Computed values

C2TiZr [#166] by PET-OMAD-S (machine-learned potential) => energy relative to the C2/m structure -14.16 meV/atom
scandium orthotantalate (ScTaO4) [#65], (100) plane strained biaxially by -1% by GGA-PBEsol => volume 12 Å³ per atom
Sr2Pd2In [C2/c], -0.8% uniaxial strain along [001] by r²SCAN => volume 26 Å³ per atom [expt.: unstrained Sr2Pd2In (C2/c): volume = 25.54 Å³/atom (diffraction)]
C4Ge3Si7 [#8], -1.5% [001] uniaxial strain by GGA-PBE => density of states within about 0.4 eV of the Fermi level 0.116 states/eV per atom, energy relative to the unstrained cell 1.396 meV/atom, uniaxial stress, positive in tension -2.079 GPa
orthorhombic perovskite barium metatitanate, (100) plane strained biaxially by +1.2% by SevenNet-l3i5 (machine-learned potential) => lowest optical phonon at the zone centre (negative if imaginary) 137.4 cm⁻¹
chlorargyrite (silver monochloride), shear strain of +3.38% between the [110] and [001] directions by GFN1-xTB (tight binding) => energy relative to the unstrained cell 0.197 meV/atom, shear stress 0.086 GPa
SSeW, 2D sheet by GGA-PBE => lattice constant a 3.251 Å, mean distance to the nearest neighbour 2.465 Å, height between the outermost atoms 3.252 Å, shortest distance from W to its first shell of neighbours 2.427 Å, longest distance from W to its first shell of neighbours 2.542 Å
aluminium trichloride (AlCl3) [#12], (001) plane strained biaxially by -1.2% by PBE+D3 => volume 22 Å³ per atom [expt.: unstrained AlCl3 (C2/m): volume = 22.09 Å³/atom (diffraction)]
CsCl-type AgLi by GGA-PBEsol => density of states within about 0.2 eV of the Fermi level 0.298 states/eV per atom
Ru2NiCo [R-3m] by GGA-PBEsol => density of states within about 0.2 eV of the Fermi level 1.284 states/eV per atom, mean Fermi velocity 3.491 10⁵ m/s, spin polarisation near the Fermi level -4.29 %, Drude plasma energy (mean over directions) 7.183 eV, Drude plasma energy (in the basal plane) 7.829 eV, Drude plasma energy (along c) 5.676 eV
YSc2In3N6 [C2/m], +1.6% uniaxial strain along [010] by GGA-PBEsol => volume 13 Å³ per atom
HfIrSi4Ti2 [#6], +2.4% biaxial strain in (001), no Poisson relaxation by r²SCAN => mean distance to the nearest neighbour 2.550 Å, shortest distance from Hf to its first shell of neighbours 2.684 Å, longest distance from Hf to its first shell of neighbours 2.860 Å
PtS2Se2Ti [#6] by PBE+D3(BJ) => shear modulus (Hill average) 29.01 GPa, Young's modulus (Hill average) 71.95 GPa, Poisson's ratio (Hill average) 0.240
CdI2-type platinum(IV) selenide, (0001) plane strained biaxially by -4.5% by r²SCAN => density of states within about 0.2 eV of the Fermi level 0.158 states/eV per atom
GeO8SiZr2 [#25], pressurized to 0.5 GPa by PBE+D3(BJ) => lattice constant a 3.204 Å, lattice constant b 3.577 Å, lattice constant c 11.05 Å, density 5.391 g/cm³, mean distance to the nearest neighbour 1.913 Å, shortest distance from Zr to its first shell of neighbours 1.956 Å
Co2GeSi [P21] by r²SCAN => lowest optical phonon at the zone centre (negative if imaginary) 122.0 cm⁻¹